First-principles data

4H-ZnS (P63mc), +0.8% biaxial strain in the (10-10) plane | PBEsol | hole mass (harmonic mean over directions): 0.410 m_e | energy relative to the unstrained cell: 0.775 meV/atom | mean in-plane stress, positive in tension: 1.151 GPa [observed: unstrained ZnS (phase not stated): hole mass = 0.58 m_e (300 K, zincblende and wurtzite not distinguished)]
Mo2ReS3Se3, sheet, +0.75% biaxial strain in its plane | r2SCAN+rVV10 (remark: doubtful: the average over energy may be far from the value at the Fermi level itself, and can even change the other way) | density of states within about 0.2 eV of the Fermi level: 0.401 states/eV per atom
EuTa2O6 (P4/mmm), -2.4% biaxial strain in the (001) plane | PET-OMat-S (machine-learned potential) | energy relative to the unstrained cell: 21.80 meV/atom | mean in-plane stress, positive in tension: -10.61 GPa
tetragonal Na2YBiSb (P4/nmm) | PET-OMat-S (machine-learned potential) | energy of formation: -0.24 eV per atom
rhombohedral Sc3HfRu8 (R3m) | r2SCAN | density: 9.626 g/cm³ | mean distance to the nearest neighbour: 2.718 Å | lattice constant a: 5.154 Å | lattice constant c: 25.24 Å | mean distance from the Ru site to its 6 nearest neighbours: 2.577 Å
tetragonal Zn2Ag2AlAs (P4mm) | PBEsol | density of states within about 0.2 eV of the Fermi level: 0.260 states/eV per atom
orthorhombic LiZr2NiIn (Cmmm), ε_biax = -0.5% in the (001) plane | PBE (remark: doubtful) | longest distance from Zr to its first shell of neighbours: 3.524 Å
cubic TiW (Pm-3m), ε_biax = +0.5% in the (001) plane | PBE | lowest optical phonon at the zone centre (negative if imaginary): 236.2 cm⁻¹
Ag (Fm-3m) | GFN1-xTB (tight binding) | shear modulus (Hill average): 21.69 GPa | Young's modulus (Hill average): 61.17 GPa | elastic constant C11: 131.3 GPa | elastic constant C12: 104.0 GPa | elastic constant C44: 29.62 GPa | Poisson's ratio (Hill average): 0.410 [observed: shear modulus = 30 GPa (fcc), Young's modulus = 83 GPa (polycrystal, annealed, commercial purity), C11 = 119 GPa (single crystal), C12 = 89.7 GPa (single crystal, 293 K, isothermal), C44 = 46.1 GPa, Poisson's ratio = 0.367 (fcc)]
LiBO2 (P21/c), -2.25% uniaxial strain along [001] | HSE06@PBE | calculated band gap: 7.64 eV [observed: unstrained LiBO2 (P21/c): optical gap = 7.56 eV (vacuum-UV transmission cutoff)]
Sb2Te2Se, two-dimensional (2D) nanosheet, +2% equibiaxial in-plane strain | PET-OMAD-S (machine-learned potential) | energy relative to the unstrained cell: 2.882 meV/atom | mean in-plane stress, positive in tension: 0.522 N/m
trigonal CaCd2P2 (P-3m1), under an applied pressure of 6 GPa | PBE+D3(BJ) (remark: doubtful) | mean electron mass: 0.17 electron masses
rhombohedral TiVO4 (R-3m), in the TiZrO4 lattice | PBEsol | mean distance to the nearest neighbour: 2.109 Å | mean distance from the V site to its 8 nearest neighbours: 2.120 Å
trigonal MgZn5O6 (P3m1), ε_biax = +1% in the (0001) plane | PBEsol | volume: 12.0 Å³ per atom
CuGe4Se3Te2 (R3m) | PET-OMAD-S (machine-learned potential) | elastic constant C11: 63.94 GPa | elastic constant C12: 73.89 GPa | elastic constant C13: 39.50 GPa | elastic constant C33: 61.37 GPa | elastic constant C44: -15.30 GPa
orthorhombic La4Mn3FeSi4 (Pmm2) | PET-OMat-S (machine-learned potential) (remark: without LO-TO splitting) | top optical phonon: 359 cm⁻¹
SrPbY4O8 (Amm2) | HSE06 | calculated smallest direct gap: 4.335 eV
orthorhombic IrCoCu2Al4 (Cmm2), +1.5% [010] uniaxial strain | PBE | calculated band gap: 0.00 eV
trigonal CdZnS2 (P3m1), +1.5% [1-100] uniaxial strain | Stillinger-Weber (force field) | energy relative to the unstrained cell: 1.711 meV/atom | uniaxial stress, positive in tension: 1.659 GPa
tetragonal TiZrCN (P4/mmm) | LDA | lowest optical phonon at the zone centre (negative if imaginary): 243.1 cm⁻¹
orthorhombic Y2Sc3Al2InN8 (Pmm2) | r2SCAN | calculated smallest direct gap: 1.093 eV
trigonal PbSbAsO6 (P312), ε_biax = -1.2% in the (0001) plane | PET-OMAD-S (machine-learned potential) | volume: 13.7 Å³ per atom
rhombohedral AlCu (R-3m), -1.2% [0001] uniaxial strain | PET-OMat-S (machine-learned potential) | lowest optical phonon at the zone centre (negative if imaginary): 167.8 cm⁻¹
trigonal MgCuZn2O4 (P3m1) | PBEsol | volume: 11.7 Å³ per atom